| Crystal | Symmetry | Case | Method | Atomic volume [Å^3/atom] | measured |
|---|---|---|---|---|---|
| C15 MgZn2 | Fd-3m | - | DFT (PBE) | 16.7 | MgZn2 (P63/mmc): volume = 16.23 Å³/atom (diffraction) |
| MoSTe | No. 160 | (0001)-plane biaxial strain: +2.4% | PBE+D3(BJ) | 20.8 | - |
| Pt₅Ni₃Ge₂Si₆ | No. 6 | +1.2% strain applied along the [100] axis | DFT (PBE) | 14.6 | - |
| ordered KAgSe₀.₅Te₀.₅ | No. 99 | +1.6% strain applied along the [001] axis | DFT (PBEsol) | 27.4 | - |
| GeSi₁₁ | No. 115 | (001)-plane biaxial strain: +3.6% | r2SCAN meta-GGA | 21.2 | - |
| ordered Cd₀.₄Zn₀.₆Se₀.₂Te₀.₈ | No. 160 | - | MACE-MPA-0 (machine-learned potential) | 31.2 | - |
| zinc-blende CdSe | F-43m | +1.5% biaxial strain in the (111) plane | PET-OMat-S (machine-learned potential) | 30.4 | unstrained CdSe (P63mc): volume = 28.05 Å³/atom (diffraction) |
| TiMo | C2/m | +1.5% uniaxial strain along [001] | EAM (force field) | 16.5 | - |
| potassium chloride | - | - | PBE+D3(BJ) | 30.8 | volume = 30.94 Å³/atom (diffraction) |
| zinc telluride | - | - | DFT-LDA | 27.3 | volume = 28.08 Å³/atom (diffraction) |
| TaSi₅Ge₆ | No. 115 | - | PET-OMAD-S (machine-learned potential) | 21.8 | - |
| Sn₃S₂Se₄ | No. 164 | - | r2SCAN+D3(BJ) | 25.2 | - |
| GST | No. 8 | - | vdW-DF | 35.3 | - |
| ordered Ta₀.₂₅Nb₀.₇₅N | No. 187 | -0.75% strain applied along the [0001] axis | DFT (PBEsol) | 10.6 | - |
| cubic cesium zirconium iodide | - | - | DFT (PBEsol) | 42.7 | - |
| Ca₃In | No. 225 | - | CHGNet 0.3.0 (machine-learned potential) | 32.3 | - |
| B₄As₃Sb | No. 8 | (001)-plane biaxial strain: -1% | GFN1-xTB (tight binding) | 13.6 | - |
| niobium nitride | No. 186 | - | r2SCAN meta-GGA | 13.1 | NbN (Fm-3m): volume = 10.52 Å³/atom (diffraction) |
| AlIn₂N₃ | No. 164 | - | DFT (PBE) | 11.5 | - |
| Na₆Se₅O | No. 143 | - | DFT (PBEsol) | 24.4 | - |
| gold diantimonide | No. 225 | - | r2SCAN+D4 | 26.3 | volume = 24.57 Å³/atom (diffraction) |
| Nb₂Mo₃ | No. 12 | +1% strain applied along the [100] axis | r2SCAN meta-GGA | 16.5 | - |
| PbBiGaTe4 | I-4m2 | - | r2SCAN meta-GGA | 34.6 | - |
| stishovite (silica) | - | - | PET-MAD-S 1.6 (machine-learned potential) | 7.8 | volume = 7.76 Å³/atom (diffraction) |